Computed values

Compound & Space group & System & Method & Theoretical Eg [eV] & expt. \\
\hline
SSeW & Cm & under uniaxial strain of +3% in the [010] direction & HSE06@PBE & 1.3 & SSeW (P3m1): optical gap = 1.9 eV (film, 1 layer, 0 K, photoluminescence) \\
1T-HfS2 & P-3m1 & biaxially strained by +1.6% in the (0001) plane & GW (G0W0@LDA) & 2.0 & HfS2 (P-3m1): band gap = 1.96 eV (n-type) \\
IrMn & P4/mmm & - & SCAN & 0.0 & - \\
B1 SSr & - & under an applied pressure of 1.5 GPa & DFT (LDA) & 2.2 & SSr (face-centred cubic, Fm-3m) at ambient pressure: band gap = 4.3 eV \\
HfO8Zr3 & P-4m2 & - & HSE06@PBE & 6.2 & - \\
In2Ga3Al3N8 & Pm & - & PBE0@PBE & 2.9 & - \\
cubic perovskite BaO3Pb & - & - & AM05 & 0.0 & - \\
GeO2Sn & P4mm & - & HSE06@PBE & 1.4 & - \\
NbS8Ta2W & P2/m & - & DFT-r2SCAN & 0.0 & - \\
O5Ta2 & Cmmm & ε = +2% along [010], all other strain components zero & HSE06@PBE & 4.0 & unstrained O5Ta2 (phase not stated): band gap = 4.1 eV (approximate value) \\
AsKO2 & Pbcm & biaxially strained by +1% in the (100) plane & DFT-PBE & 3.8 & - \\
HfSiO4 & Cmmm & at 6 GPa & DFT-r2SCAN & 2.5 & HfSiO4 (amorphous) at ambient pressure: band gap = 6.0 eV \\